{"compound": "molybdenum sulfide selenide", "space_group": "C2/m, #12", "system": "free-standing 2D crystal, 2-layer slab", "method": "r2SCAN+rVV10", "EA [eV]": 4.14}
{"compound": "InAlCoMn", "space_group": "Imma, #74", "method": "DFT (PBEsol)", "computed energy gap [eV]": 0.00}
{"compound": "alpha-nickel(II) sulfide(10-10) slab", "space_group": "P63/mmc, #194", "system": "thickness t = 11.8 Å", "method": "DFT (PBE)", "DOS within ~0.2 eV of E_F [states/eV per atom]": 0.676}
{"compound": "Al2Ba3Si2", "space_group": "Immm, #71", "system": "neutral missing silicon atom (V_Si), simulation box of 35 atoms", "method": "DFT (PBEsol)", "DOS within ~0.4 eV of E_F [states/eV per atom]": 0.613}
{"compound": "Ag2CuSn", "space_group": "Pm", "system": "(010) surface, 11.5 Å film", "method": "r2SCAN meta-GGA", "remark": "doubtful: it includes the strain energy of another functional's geometry", "surface energy [J m-2]": 0.70}
{"compound": "CrB-type niobium monoboride", "measured": "volume 11.39 Å³/atom (diffraction)", "method": "MACE-MPA-0 (machine-learned potential)", "mean atomic volume [A^3/atom]": 11.5}
{"compound": "GaAl2P3", "space_group": "C222", "system": "Ge substituting for Al (site 1 of 3), 1 in 8", "method": "revPBE+D3(BJ)", "remark": "doubtful: it includes the strain energy of another functional's geometry", "ΔE_sub [eV]": 1.82}
{"compound": "SnHfSe3Te", "space_group": "P3m1, #156", "method": "DFT-LDA", "DOS within ~0.4 eV of E_F [states/eV per atom]": 0.168}